monoclinic SnGeSiN4 (space group Pm), -1.5% biaxial strain in the (100) plane; DFT (PBE); lattice constant a: 8.087 Å; lattice constant b: 3.105 Å; lattice constant c: 8.040 Å; density: 5.079 g/cm³; mean distance to the nearest neighbour: 1.834 Å; shortest distance from Si to its first shell of neighbours: 1.717 Å
rhombohedral CaGeCO (space group R3m); DFT (PBE); density of states within about 0.2 eV of the Fermi level: 1.094 states/eV per atom; mean Fermi velocity: 1.664 10⁵ m/s
orthorhombic RbAgCrF6 (space group Imma); PBE+U; volume: 17 Å³/atom
monoclinic W4MoC5 (space group Cm); DFT (PBEsol); volume: 10 Å³/atom
Pt2CuIn (space group P4/mmm), -2% uniaxial strain along [100]; DFT (PBE); lattice constant c: 3.869 Å; density: 14.94 g/cm³; mean distance to the nearest neighbour: 2.778 Å; shortest distance from Pt to its first shell of neighbours: 2.778 Å; longest distance from Pt to its first shell of neighbours: 2.858 Å; mean transverse strain: 0.800 %
rhombohedral V3S2 (space group R32), on the lattice of Ni3S2; DFT-LDA; density of states within about 0.2 eV of the Fermi level: 1.047 states/eV per atom
phenacite-type Ge3N4, +2.25% uniaxial strain along [1-100]; DFT-LDA; mean electron mass: 0.25 m_e
monoclinic CdHg2S3 (space group Cm); Stillinger-Weber (force field); lowest optical phonon at the zone centre (negative if imaginary): 65.02 cm⁻¹
BaPbTi2O6 (space group Amm2); MACE-MPA-0+D3(BJ) (machine-learned potential); energy of formation: -2.9 eV/atom
InGaNAs (space group R3m), at 2 GPa; DFT-LDA; density of states within about 0.2 eV of the Fermi level: 0.110 states/eV per atom
monoclinic Pt4GeSi3 (space group Pm), +1% uniaxial strain along [010], other dimensions held; DFT (PBEsol); density of states within about 0.2 eV of the Fermi level: 0.233 states/eV per atom; energy relative to the unstrained cell: 1.126 meV/atom; uniaxial stress, positive in tension: 2.409 GPa
tetragonal InGaO2 (space group P4mm); optB86b-vdW+U; volume: 16 Å³/atom
hexagonal LiIO3, +2% biaxial strain in the (0001) plane; GW (G0W0 from PBE); calculated smallest direct gap: 5.807 eV
cubic Li3Ag (space group Fm-3m); PET-MAD-S 1.6 (machine-learned potential); volume: 17 Å³/atom
cubic BiTiO3 (space group Pm-3m); DFT (PBE); volume: 12 Å³/atom
orthorhombic PbHgSSe (space group Pmm2); AM05; calculated band gap: 0.3 eV
ThGa12 (space group Fm-3m); DFT (PBEsol); volume: 22 Å³/atom
CdZn4S5 (space group I-4m2); DFT (PBE); lowest optical phonon at the zone centre (negative if imaginary): 47.18 cm⁻¹
rhombohedral Pb2Cd2SnSe5 (space group R3m); r2SCAN meta-GGA; mean electron mass: 0.17 m_e
hexagonal W3Mn3Pt2 (space group P-6m2), -3% biaxial strain in the (11-20) plane; DFT-LDA; density of states within about 0.2 eV of the Fermi level: 0.861 states/eV per atom
rhombohedral AlMoN2 (space group R-3m); PET-OMAD-S (machine-learned potential); bulk modulus: 310 GPa
Ge2N2O (space group Cmc21); DFT (PBEsol); density: 4.536 g/cm³; mean distance to the nearest neighbour: 1.791 Å; lattice constant a: 9.343 Å; lattice constant b: 5.784 Å; lattice constant c: 5.128 Å; mean distance from the Ge site to its 4 nearest neighbours: 1.817 Å; vs experiment: a = 9.312, b = 5.755, c = 5.105 Å (diffraction, on the paper's own axes)
monoclinic MoCrBi4 (space group C2); revTPSS; density of states within about 0.4 eV of the Fermi level: 0.735 states/eV per atom; largest spin moment on one atom: 3.239 μB
cubic Cs2PdCl6 (space group Fm-3m); r2SCAN meta-GGA; volume: 30 Å³/atom
rhombohedral Mg2TiSiO6 (space group R3); r²SCAN0; calculated band gap: 6.2 eV
MgZn3O4 (space group P3m1), +2% biaxial strain in the (0001) plane, other dimensions held; DFT (PBEsol); lowest optical phonon at the zone centre (negative if imaginary): 73.77 cm⁻¹
15R-SiC, +1.5% biaxial strain in the (0001) plane; DFT (PBEsol); volume: 11 Å³/atom; vs experiment: unstrained SiC (P3m1): volume = 10.34 Å³/atom (diffraction)
orthorhombic TiSnS4 (space group Imma), +1% uniaxial strain along [100]; DFT (PBE); lattice constant a: 7.050 Å; lattice constant b: 7.432 Å; lattice constant c: 10.34 Å; density: 3.613 g/cm³; mean distance to the nearest neighbour: 2.484 Å; shortest distance from Ti to its first shell of neighbours: 2.449 Å
trigonal Cr5Te8 (space group P-3m1), at 2 GPa; DFT (PBE); net moment: 1.1 μB/atom; vs experiment: CrTe1.6 (alloy, C2/m) at ambient pressure: saturation moment per atom = 0.9231 μB (saturation magnetization)
tetragonal TiVO4 (space group I-4m2); PET-OMat-S (machine-learned potential) (remark: without LO-TO splitting); top optical phonon: 593 cm-1
tetragonal Cs2SnGeBr6 (space group P4/mmm); DFT (PBEsol); volume: 36 Å³/atom
rhombohedral Sc3AlN4 (space group R-3m); LAK; mean electron mass: 0.34 m_e